Computed values

crystal; symmetry; case; functional; remark; result; measured
Na3BN2; P21/c; +1.6% biaxial strain in the (100) plane; PET-OMat-S (machine-learned potential); -; volume 14.4 Å³ per atom; unstrained Na3BN2 (P21/c): volume = 13.87 Å³/atom (diffraction)
PbFe2SnO6; R3; +4.5% shear strain between [1-100] and [11-20]; DFT (PBEsol); -; magnetic moment 0.00 μB per atom; -
TaW2; Fmmm; -0.75% uniaxial strain along [010]; DFT (PBE); -; volume 16.7 Å³ per atom; -
15R-SiC; -; +2.4% (0001) biaxial strain; Vashishta (force field); -; volume 10.6 Å³ per atom; unstrained SiC (P3m1): volume = 10.34 Å³/atom (diffraction)
HgBe4Te5; I-4m2; -; DFT (PBEsol); -; "density 5.983 g/cm³; mean distance to the nearest neighbour 2.476 Å; lattice constant a 4.060 Å; lattice constant c 29.45 Å; mean distance from the Be site to its 4 nearest neighbours 2.448 Å"; -
In2GaAs2Sb; Cm; -; PET-OMat-S (machine-learned potential); -; formation energy -0.19 eV per atom; -
WC-type MoN; P-6m2; +0.8% biaxial strain in the (0001) plane; PET-MAD-S 1.6 (machine-learned potential); -; lowest optical phonon at the zone centre (negative if imaginary) 304.3 cm⁻¹; -
Tl9Sb2AsS9; P3m1; +1% (11-20) biaxial strain; RPBE; -; electron effective mass 0.63 electron masses; -
WSe3; P4/ncc; -; HSE06@PBE; -; calculated smallest direct gap 0.816 eV; -
NaZnHBr2; Pmmm; -; DFT (PBEsol); -; formation energy -0.83 eV per atom; -
Ba2SrZr3O9; Pmm2; -; rigid-ion Morse (force field); doubtful; lowest optical phonon at the zone centre (negative if imaginary) 69.78 cm⁻¹; -
SnGeS2; -; two-dimensional structure, uniaxial strain εyy = -0.75%, y in-plane and ⊥ shortest lattice vector; HSE06@PBE; -; ionization energy 5.07 eV; -
LiNbF3; P6_3/mmc; -; PET-OMat-S (machine-learned potential); without LO-TO splitting; highest zone-center phonon 578 cm⁻¹; -
Sr2TiSnO6; I4/m; -; RPBE; -; calculated smallest direct gap 2.561 eV; -
TaPt4S10; C2/m; -1% (100) biaxial strain; PBE+D3(BJ); -; volume 18.0 Å³ per atom; -
SnSi3Ge4; Pmm2; +2% (001) biaxial strain; PET-OMat-S (machine-learned potential); -; lowest optical phonon at the zone centre (negative if imaginary) 61.24 cm⁻¹; -
Li3Ag; P63/mmc; -; PBE+D3(BJ); -; bulk modulus 31 GPa; -
BiAlO3; R3m; +1.5% biaxial strain in the (0001) plane; DFT (PBEsol); -; electron effective mass 0.32 electron masses; -
beta-NaS; P63/mmc; +0.5% uniaxial strain along [0001]; DFT (PBE); doubtful; static dielectric constant 8.1; -
TlI; -; sheet, +0.5% biaxial strain in its plane; r2SCAN meta-GGA; without LO-TO splitting; highest zone-center phonon 89 cm⁻¹; -
SnGe9; Imm2; at 6 GPa; PET-OMAD-S (machine-learned potential); -; volume 22.0 Å³ per atom; -
CdLaScO4; I4mm; -; DFT (PBEsol); -; "density 6.021 g/cm³; mean distance to the nearest neighbour 2.028 Å; lattice constant a 4.088 Å; lattice constant c 11.89 Å; mean distance from the Cd site to its 5 nearest neighbours 2.156 Å"; -
Mg4CdS5; R3m; at the lattice parameters of Mg4CdSe5; r2SCAN meta-GGA; -; electron effective mass 0.26 electron masses; -
Mo3ReS8; Imm2; -2.4% [100] uniaxial strain; PBE+D3(BJ); -; "longest distance from Mo to its first shell of neighbours 2.448 Å; mean transverse strain 0.521 %"; -
ZnSiO3; Imm2; +2% (010) biaxial strain; DFT (PBEsol); -; "longest distance from O to its first shell of neighbours 2.033 Å; strain normal to the (010) plane -1.289 %"; -
HfZrO4; P2_1; -; DFT (PBEsol); -; formation energy -3.59 eV per atom; -
La2YCu3O6; C2/m; -; MACE-MPA-0+D3(BJ) (machine-learned potential); without LO-TO splitting; highest zone-center phonon 649 cm⁻¹; -
InGa2Al2N5; R3m; -; WC; -; calculated band gap 1.07 eV; -
Sr2ZrTiO6; P4/mcc; +3% (001) biaxial strain; DFT (PBEsol); -; "energy relative to the unstrained cell 20.28 meV/atom; mean in-plane stress, positive in tension 8.413 GPa"; -
CsMn2P2; I4/mmm; +0.8% (001) biaxial strain; DFT (PBEsol); -; strain normal to the (001) plane -0.587 %; -
LuScSi2O7; C2; +1.5% (001) biaxial strain; MACE-MPA-0 (machine-learned potential); -; volume 12.4 Å³ per atom; -
Nb3AsP2; Cc; -; PET-OMat-S (machine-learned potential); -; formation energy -0.87 eV per atom; -